* trigonal KMgBiI$_6$ (space group P312, No. 149): ωB97X average volume per atom 43.8 Å³ per atom
* orthorhombic RhSn$_2$ (space group Cmce, No. 64), under biaxial strain of -1% in the (010) plane: HSE12 average volume per atom 19.8 Å³ per atom [experiment: unstrained RhSn2 (I4/mcm): volume = 19.25 Å³/atom (diffraction)]
* orthorhombic Si$_2$BiO$_3$ (space group Cmcm, No. 63): r2SCAN+rVV10 average volume per atom 18.3 Å³ per atom
* monoclinic PdAuAg$_2$Sn$_6$ (space group P2, No. 3), -1.6% axial strain in the [100] direction: r²SCAN average volume per atom 23.4 Å³ per atom
* trigonal NbSn$_2$S$_6$ (space group P$\bar{3}$1m, No. 162): r2SCAN+rVV10 average volume per atom 22.6 Å³ per atom
* AlB2-type zirconium diboride (space group P6/mmm, No. 191): MS-PBEl average volume per atom 10.3 Å³ per atom [experiment: volume = 10.18 Å³/atom (diffraction)]
* monoclinic Ir$_2$Ag$_3$Cu$_2$ (space group C2/m, No. 12): MACE-MPA-0 (machine-learned potential) average volume per atom 15.3 Å³ per atom
* triclinic C$_3$S$_8$ (space group P$\bar{1}$, No. 2), at 3 GPa: PET-OMat-S+D3(BJ) (machine-learned potential) average volume per atom 17.0 Å³ per atom [experiment: C3S8 (P-1) at ambient pressure: volume = 20.98 Å³/atom (diffraction)]
* tetragonal TiGeSe (space group P4/nmm, No. 129): CHGNet 0.3.0 (machine-learned potential) average volume per atom 17.2 Å³ per atom
* orthorhombic Mn$_2$Ga$_2$AlIn (space group Pmm2, No. 25), Pmm2 ordered phase, 0% dissimilar pairs: r²SCAN (remark: doubtful) average volume per atom 17.7 Å³ per atom
* orthorhombic FeAu$_2$In (space group Pmmm, No. 47): LDA average volume per atom 16.0 Å³ per atom
* monoclinic Sr$_2$MgGa$_3$ (space group Cm, No. 8): MACE-MPA-0 (machine-learned potential) average volume per atom 25.6 Å³ per atom
* orthorhombic Ti$_3$Ga$_4$ (space group Immm, No. 71), +1% axial strain in the [100] direction: r²SCAN average volume per atom 15.8 Å³ per atom
* zircon-type lutetium orthovanadate, -1% axial strain in the [110] direction: GGA-PBEsol average volume per atom 12.7 Å³ per atom [experiment: unstrained LuVO4 (I41/amd): volume = 12.80 Å³/atom (298 K, diffraction)]
* tetragonal TiPt$_8$ (space group I4/mmm, No. 139), -1% axial strain in the [001] direction: PET-OMat-S (machine-learned potential) average volume per atom 15.4 Å³ per atom [experiment: unstrained TiPt8 (I4/mmm): volume = 14.96 Å³/atom (diffraction)]
* rhombohedral Ga$_3$AlN$_3$P (space group R3m, No. 160), under biaxial strain of -1% in the (0001) plane: r²SCAN average volume per atom 13.0 Å³ per atom